Simulation summary

| crystal | symmetry | system | measured | method | volume [Å³/atom] |
|---|---|---|---|---|---|
| In4GaPAs4 | R3m | +2.4% uniaxial strain along [0001] | - | DFT (PBEsol) | 26.9 |
| Ba2Mn2Sb2O | P6_3/mmc, no. 194 | -0.5% strain applied along the [0001] axis | unstrained Ba2Mn2Sb2O (P63/mmc): volume = 27.50 Å³/atom (diffraction) | DFT (PBE) | 27.9 |
| CrTiRu2O8 | P2/m | - | - | PET-MAD-S 1.6 (machine-learned potential) | 10.1 |
| In3Ga2P5 | R3m | - | - | DFT-LDA | 22.8 |
| ZnSn3 | P6_3/mmc, no. 194 | - | - | PET-OMAD-S (machine-learned potential) | 23.8 |
| rutile magnesium fluoride | - | external pressure of 7.5 GPa | MgF2 (P42/mnm) at ambient pressure: volume = 10.88 Å³/atom (diffraction) | DFT (PBEsol) | 10.2 |
| zinc-blende BP | F-43m | - | volume = 11.77 Å³/atom (diffraction) | r2SCAN+D3(BJ) | 11.5 |
| Hg2STe | R3m | - | - | MACE-MPA-0 (machine-learned potential) | 32.2 |
| TiSiC2 | P63mc | +1.5% biaxial strain in the (0001) plane | - | DFT (PBEsol) | 11.7 |
| PbCdI4 | P3m1 | - | - | revPBE+D3(BJ) | 37.7 |
| AlBP2 | R3m, no. 160 | - | - | DFT-LDA | 15.7 |
| Cd4SSeTe2 | Pm, no. 6 | ε_biax = -2.4% in the (001) plane | - | Stillinger-Weber (force field) | 29.0 |
| Sc2YN3 | I4/mmm | - | - | PET-OMat-S (machine-learned potential) | 12.7 |
| 2H-CuInO2 | P63/mmc | - | CuInO2 (R-3m): volume = 13.60 Å³/atom (diffraction) | DFT (PBE) | 14.2 |
| B2 MgY | Pm-3m | - | volume = 27.65 Å³/atom (diffraction) | DFT (r2SCAN) | 27.7 |
| ordered Ga0.5Al1.5O3 | R3, no. 146 | - | - | DFT (r2SCAN) | 8.8 |
| La2RuAlO6 | P4/mmm, no. 123 | - | - | MACE-MPA-0 (machine-learned potential) | 11.9 |
| LiCaGaAs2 | P3m1 | -2.4% biaxial strain in the (0001) plane | - | SevenNet-l3i5+D3(BJ) (machine-learned potential) | 19.9 |
| Pb3SnSeTe3 | P4/mmm, no. 123 | +1% strain applied along the [110] axis | - | GFN1-xTB (tight binding) | 28.2 |
| ordered GaSb0.75P0.25 | P-43m, no. 215 | - | - | MACE-MPA-0 (machine-learned potential) | 27.3 |
| C15 CaAl2 | Fd-3m | at 2 GPa | CaAl2 (Fd-3m) at ambient pressure: volume = 21.49 Å³/atom (diffraction) | PBE+D4 | 20.2 |
| nickel monosilicide | F-43m, no. 216 | - | NiSi (Pnma): volume = 12.09 Å³/atom (diffraction) | GFN1-xTB (tight binding) | 18.0 |
| Zn4TeSeS2 | Cm, no. 8 | - | - | Stillinger-Weber (force field) | 22.9 |
| CsRbBr2 | P4/mmm | - | - | DFT (PBEsol) | 36.3 |